## β-InSe [P63/mmc], +1.2% shear strain between [1-100] and [11-20]
evGW@r2SCAN results
calculated band gap: 1.55 eV
measured: unstrained InSe (P63/mmc): band gap = 1.34 eV (single crystal, 17 K, optical absorption edge)